When NbB2 [P6/mmm] (on the lattice of MoB2) is calculated with GGA-PBEsol, the density of states within about 0.2 eV of the Fermi energy is 0.316 states/eV per atom and the average vF is 8.802 10⁵ m/s. We ran PET-OMat-S (machine-learned potential) on VNbC2 [P-6m2] and found that its heat of formation is -0.3 eV per atom. When tetragonal titanium hydride (+3.38% [001]/[110] shear strain) is calculated with PET-OMAD-S (machine-learned potential), the E(ε) − E(0) is 0.690 meV per atom and the shear stress is 0.950 GPa. We ran GGA-PBEsol on kotulskite (PdTe) [P63/mmc] and found that its density of states within about 0.2 eV of the Fermi energy is 0.472 states/eV per atom, its average vF is 6.005 10⁵ m/s, its Drude ħω_p (rms average over x, y and z) is 5.912 eV, its c-axis unscreened plasma energy is 6.826 eV, its ρ0λ averaged over transport directions is 9.454 10⁻¹⁶ Ω m² and its product of resistivity and electron mean free path in the ab plane is 11.82 10⁻¹⁶ Ω m². When TiNbMoAl [F-43m] (lattice parameters set to TiNbMoRu values) is calculated with revPBE, the average vF is 2.471 10⁵ m/s. We ran GGA-PBEsol on zinc-blende ZnO (+2.4% [110] uniaxial strain) and found that its volume is 12 Å3/atom. When unstrained ZnO (P63mc) is measured, the volume is 11.80 Å³/atom (diffraction). We ran r²SCAN on cubic zinc sulfide and found that its hole effective mass mh* harmonically averaged over directions is 0.399 mₑ. Experimentally, ZnS (F-43m) has a hole mass of 0.59 m_e (zincblende, 300 K). When TiMo [Pm-3m] is calculated with GGA-PBEsol, the bulk modulus B0 is 186 GPa.